Calculated properties

Formula & Space group & Case & experiment & Method & Remark & Net moment [μB/atom] \\
\hline
NiAgCu2 & R-3m & - & - & DFT-PBEsol & - & 0.0 \\
GdFe2 & No. 216 & - & GdFe2 (C15 Laves (MgCu2 type), Fd-3m): saturation moment per atom 1.2 μB & DFT-PBEsol & - & 1.0 \\
Mn2SeSO8 & No. 38 & magnetic ordering: ferromagnetic & - & DFT-r2SCAN & - & 0.8 \\
MnV2C2 & Pbam & - & - & DFT-PBE & - & 0.0 \\
calcite-type vanadium borate & - & - & saturation moment per atom 0.362 μB (single crystal, static magnetisation) & revPBE & - & 0.4 \\
monoclinic Sr2MnMoO6 & - & - & - & DFT-r2SCAN & - & 0.0 \\
TiAlSc2O6 & No. 155 & - & - & SCAN & - & 0.1 \\
L10 iron palladium & - & external pressure of 1.5 GPa & Fe0.5Pd0.5 (alloy, Fm-3m) at ambient pressure: saturation moment per atom 1.604 μB & SCAN & - & 1.7 \\
YCoAgB2 & No. 119 & - & - & DFT-PBEsol & - & 0.1 \\
K2CoF4 (potassium tetrafluorocobaltate(II)) & No. 69 & - & - & DFT-PBE & - & 0.0 \\
Co2PCl & No. 156 & - & - & DFT-PBEsol & - & 0.5 \\
CrMnSb2 & No. 164 & - & - & DFT-PBE & - & 1.4 \\
Cr2Re2O9 & No. 43 & - & - & PBE+U & - & 0.0 \\
MnNi2Co & No. 156 & - & - & DFT-PBE & - & 0.5 \\
Sr2TiMnO6 & No. 123 & +2% axial strain in the [100] direction & - & LAK & not the ground state & 0.3 \\
MnFeO2 & No. 141 & - & - & AM05 & - & 2.2 \\
FeCoB2 & No. 31 & under biaxial strain of +1.5% in the (010) plane & - & DFT-PBEsol & - & 0.3 \\
KMnSbO4 & No. 148 & - & - & PBE+U & - & 0.0 \\
CuMnO2 & No. 2 & +3% axial strain in the [001] direction & - & DFT-PBEsol & - & 0.0 \\
Ag2PdCoF7 & No. 74 & - & - & DFT-r2SCAN & - & 0.2 \\
ReCrO4 & No. 71 & +2.25% axial strain in the [001] direction & - & DFT-PBEsol & - & 0.0 \\
FeCoNi2 & Pmm2 & -1% uniaxial strain along [001] & - & DFT (LDA) & - & 1.3 \\
Na3Tl2CoO4 & No. 31 & - & - & DFT-r2SCAN & - & 0.4 \\
Sr2HfRuO6 & P4/mmm & +3% biaxial strain in the (110) plane, other dimensions held & - & optB88-vdW & - & 0.2 \\
Ta4OsFe2Ir & R-3m & - & - & DFT-PBEsol & - & 0.4 \\
KNi2O3 & No. 12 & - & - & PBE+U & - & 0.2 \\
Co3Ag & Pmmm & +1.5% biaxial strain in the (001) plane & - & DFT-r2SCAN & - & 1.4 \\
rock-salt chromium nitride & No. 225 & - & - & DFT-PBE & not the ground state & 1.2 \\
V2AlO4 & I41/amd & - & - & DFT-PBE & - & 0.0 \\
KNa2Mn2F7 & No. 139 & - & - & PBE+U & - & 0.0 \\
Mn5FeGe2 & No. 38 & shear strain of +3% between the [100] and [010] directions & - & DFT (LDA) & - & 1.2 \\
Cr3RuAg4B2 & P4/mbm & - & - & DFT-PBE & - & 0.4 \\